We ran rev-vdW-DF2 on the (11-20) surface of Au3Sb2 (R-3m) (4.0 Å film) (remark: doubtful: it includes the strain energy of another functional's geometry) and found that its surface energy σ is 0.9 J/m2.

When RuNi3Cu2 (P3m1) is calculated with BEEF-vdW (remark: doubtful: it includes the strain energy of another functional's geometry), the formation energy is 0.1 eV atom⁻¹.

When tetragonal Ti6TaMoCu4 (I4/mmm, tetragonal) is calculated with HSEsol (remark: doubtful: the cell and its end members may not have kept one structure), the formation energy referenced to the P4/mmm phases of Ti$_{3}$MoCu$_{2}$ and Ti$_{3}$TaCu$_{2}$ is 47.63 meV per atom.

We ran HSE06 on the (0001) surface of ZrZn$_{3}$ (No. 194) (10.8 Å thick film) and found that its average DOS within approximately ±0.2 eV of the Fermi level is 0.458 states/eV per atom.

When substitutional vanadium on the Zr site in ZrSnS$_{4}$ (No. 4) (on 1 of 4 sublattice sites) is calculated with r2SCAN, the total magnetic moment per cell is 1 Bohr magnetons and the largest local magnetic moment (spin contribution) is 1.080 Bohr magnetons.

We ran TM on the (100) surface of CoZnSn (No. 40) (10.3 Å thick film) and found that its average DOS within approximately ±0.2 eV of the Fermi level is 0.663 states/eV per atom.

When the (010) surface of La5Sn2Ge (Pbam) (19.0 Å film) is calculated with r2SCAN+rVV10, the average DOS within approximately ±0.2 eV of the Fermi level is 0.984 states/eV per atom.

When N substituting for O (site 1 of 3) in B-V2O5 (C2/c) (10% N) is calculated with HSE06, the total magnetic moment per cell is 1 Bohr magnetons and the largest local magnetic moment (spin contribution) is 0.758 Bohr magnetons.

We ran r2SCAN on Mn substituting for Ti in L12 TiIr3 (Pm-3m) (1 in 8) (remark: doubtful) and found that its substitution energy E$_{sub}$ is 2.4 eV.

When InSn$_{3}$Bi (No. 11) is calculated with PBEsol (remark: without LO-TO splitting), the top zone-centre optical mode is 100 1/cm.

When the (11-20) surface of CdIn4Sb4S (R3m) (9.1 Å film) is calculated with SevenNet-0 (machine-learned potential), the surface energy σ is 0.3 J/m2.

We ran HSE06 on a neutral P interstitial in K$_{2}$P$_{3}$ (No. 69) (30-atom supercell, P-rich conditions) and found that its defect formation energy is 1.2 eV.

Measurements on AuSn4 (Aea2) find a volume of 24.84 Å³/atom (diffraction). When AuSn$_{4}$ (No. 88) is calculated with r2SCAN, the volume is 26 Å^3/atom.

When GeSeTe (No. 24) is calculated with PBEsol, the volume is 30 Å^3/atom.

We ran SevenNet-0+D3(BJ) (machine-learned potential) on Li$_{2}$HfBr$_{6}$ (No. 162) and found that its lowest optical-branch frequency at the BZ center (negative for an imaginary mode) is 57.85 1/cm.

When Ti$_{2}$Co$_{3}$Ir (No. 31) is calculated with v2-sregTM, the average DOS within approximately ±0.4 eV of the Fermi level is 0.907 states/eV per atom.

When the (100) surface of CoCu3Al5 (I-4m2) (6.0 Å film) is calculated with PBEsol, the work function is 4.2 eV.

When the (010) surface of Cu2ZnSiS3Se (Cm) (7.4 Å film) is calculated with r2SCAN+D3(BJ) (remark: doubtful: it includes the strain energy of another functional's geometry), the surface energy σ is 0.8 J/m2.

When a neutral Sn monovacancy (next to 1 S and 3 Se) in a sheet of Sn$_{3}$Se$_{3}$S (28-atom host supercell) is calculated with r2SCAN (remark: doubtful), the IP is 5.1 eV.

When S substituting for As (site 4 of 8) in In3Ga2Al3As8 (Cm) (1 in 24) is calculated with LDA (remark: doubtful: it includes the strain energy of another functional's geometry), the substitution energy E$_{sub}$ is -0.1 eV.

We ran HSEsol on LaAu$_{3}$As$_{2}$ (No. 2) and found that its average DOS within approximately ±0.4 eV of the Fermi level is 0.117 states/eV per atom.

When In$_{2}$AlNAs$_{2}$ (No. 119) is calculated with r2SCAN+D3(BJ), the volume is 21 Å^3/atom.

We ran LDA on a nanosheet of Ga$_{2}$TeSe (No. 186) (2-layer stack) and found that its m$_{e}$* is 0.14 m₀.

When the (010) surface of Tl$_{2}$Cu$_{2}$HfS$_{4}$ (No. 12) (5.6 Å thick film) is calculated with HSE06, the theoretical E$_{g}$ (direct) is 2.049 eV.

When a neutral S vacancy (next to 4 Ni) in CoNi5S8 (I-4m2) (28-atom cell) is calculated with LDA, the average DOS within approximately ±0.4 eV of the Fermi level is 0.577 states/eV per atom.

When the (110) surface of Mg$_{2}$HfO$_{4}$ (No. 12) (12.6 Å thick film) is calculated with HSE06, the conduction band minimum below the vacuum level is 1.9 eV.

When Mg$_{3}$AuZn$_{8}$ (No. 160) is calculated with PET-OMAD-S (machine-learned potential), the Voigt–Reuss–Hill shear modulus is 39.21 GPa, the E$_{Hill}$ is 101.4 GPa, the single-crystal elastic constant C11 is 137.4 GPa, the single-crystal elastic constant C12 is 56.09 GPa, the single-crystal elastic constant C13 is 50.98 GPa and the single-crystal elastic constant C33 is 142.7 GPa.

When Sr$_{2}$Ni$_{2}$Sn$_{2}$N (No. 12) is calculated with PBEsol (remark: without LO-TO splitting), the top zone-centre optical mode is 872 1/cm.

When the (100) surface of LaPt$_{2}$Zn$_{2}$ (No. 139) (8.0 Å thick film) is calculated with r2SCAN+SOC (remark: doubtful: it includes the strain energy of another functional's geometry), the surface energy σ is 1.3 J/m2.

We ran HSE06 on a neutral Br vacancy in a sheet of YFBr2 (36-atom cell) and found that its theoretical largest spacing between adjacent energy levels near the Fermi level is 4.197 eV, its theoretical HOMO-LUMO energy gap ΔE$_{HL}$ is 0.743 eV, its total magnetic moment per cell is 1 Bohr magnetons and its largest local magnetic moment (spin contribution) is 0.182 Bohr magnetons.

When substitutional Dy on the Lu site in scheelite-type lutetium vanadate (No. 88) (Dy doping level: 12.5%) is calculated with HSE06, the theoretical HOMO-LUMO energy gap ΔE$_{HL}$ is 4.349 eV, the total magnetic moment per cell is 5 Bohr magnetons and the largest local magnetic moment (spin contribution) is 4.949 Bohr magnetons.

We ran HSE06 on W7Mo5 (C2/m) (remark: doubtful: it includes the strain energy of another functional's geometry) and found that its formation energy is 0.0 eV atom⁻¹.